Simulation summary

ScInGa2O6 (P-3m1) was studied in GGA-PBEsol, where its lattice constant a equals 3.308 Å and its lattice constant c equals 11.87 Å.

Within GGA-PBEsol, orthorhombic NiGe (100) (Pnma) (t_film = 10.6 Å) is found to have a density of states within about 0.2 eV of the Fermi level of 0.449 states/eV per atom.

In2AlGaMg2O8 (Pm) was studied in GGA-PBE (remark: doubtful), where its hole mass (harmonic mean over directions) equals 3.040 m_e.

As incorporated on the S sublattice in ordered Ge0.5Si0.5S2 (I-4) (1 of 20 replaced) was studied in GGA-PBEsol, where its substitution energy equals 1.83 eV.

Within GGA-PBE, a neutral C-site vacancy in CaCN2 (R-3m) (52-atom supercell) is found to have a net spin moment of the cell of 2 μB and a largest spin moment on one atom of 0.743 μB.

Within vdW-DF2, a sheet of PbO (Pmn2_1) (2L) is found to have a cleavage energy of 0.27 J/m².

Within non-SCC DFTB (tight binding), SiO2 (Cc) is found to have a volume of 14.3 Å³ per atom. In experiments on it, the volume is 14.74 Å³/atom (diffraction).

The (010) surface of FeNiB2 (Amm2) (8.6 Å film) was studied in GGA-PBEsol, where its density of states within about 0.2 eV of the Fermi level equals 0.573 states/eV per atom, its spin polarisation near the Fermi level equals -24.29 % and its largest spin moment on one atom equals 1.826 μB.

CdHgMgZnSe4 (Aem2) was studied in GGA-PBE, where its energy of formation equals -0.69 eV per atom.

TiSi (010) (Cmmm) (t_film = 12.5 Å) was studied in GGA-PBE, where its mean distance to the nearest neighbour equals 2.633 Å, its distance between the film's outermost nuclei equals 10.64 Å and its shortest distance between two atoms equals 2.632 Å.

ordered Ge0.5Si0.5O2 (P-42_1m) was studied in GGA-PBEsol, where its lattice constant a equals 4.319 Å and its lattice constant c equals 5.596 Å.

wurtzite AlP (11-20) (t_film = 7.7 Å) was studied in MACE-MPA-0 (machine-learned potential), where its surface energy equals 0.77 J/m².

Within GGA-PBEsol, Ti4CN (I-4m2) is found to have a lattice constant a of 4.159 Å, a lattice constant c of 8.804 Å, a density of 4.744 g/cm³, a mean distance to the nearest neighbour of 2.057 Å and a shortest distance between two atoms of 2.046 Å.

Within PET-OMAD-S+D3(BJ) (machine-learned potential), ordered GaP0.4As0.6 (Imm2) is found to have a bulk modulus of 75 GPa.

A sheet of LiBiCl4 (C2/m) (3L) was studied in PBE+D3(BJ), where its ionization potential equals 7.45 eV.

In5P2AsSb2 (R3m) was studied in r²SCAN, where its lattice constant a equals 4.388 Å, its lattice constant c equals 53.91 Å, its density equals 5.289 g/cm³, its mean distance to the nearest neighbour equals 2.636 Å and its shortest distance between two atoms equals 2.555 Å.

Within PBE0@PBE, a (110) film of InAs (~13 Å thick, outermost As replaced by Sb) is found to have an ionization potential of 5.19 eV.

A sheet of Ge2WCrTe6 (R3) (2L) was studied in PBE+D3(BJ), where its mean distance to the nearest neighbour equals 2.605 Å, its height between the outermost atoms equals 9.906 Å and its mean spacing of the layers equals 6.460 Å.

Within GGA-PBEsol, wurtzite BP (10-10) (t_film = 16.5 Å) is found to have a surface energy of 1.67 J/m².

A sheet of MoW2Te6 was studied in GGA-PBEsol, where its energy of formation equals -0.15 eV per atom.

Ag4BrCl3 (Pm-3m) was studied in GGA-PBE, where its elastic Debye temperature equals 136.2 K.

Within LDA, fcc LaH3 (110) (t_film = 9.8 Å) is found to have an ionization potential of 2.66 eV.

CsNC (010) (Amm2) (t_film = 8.6 Å) was studied in HSE, where its theoretical smallest direct gap equals 6.413 eV.

CoNiSi2 (100) (Pmn2_1) (t_film = 6.3 Å) was studied in GGA-PBEsol, where its work function equals 4.81 eV.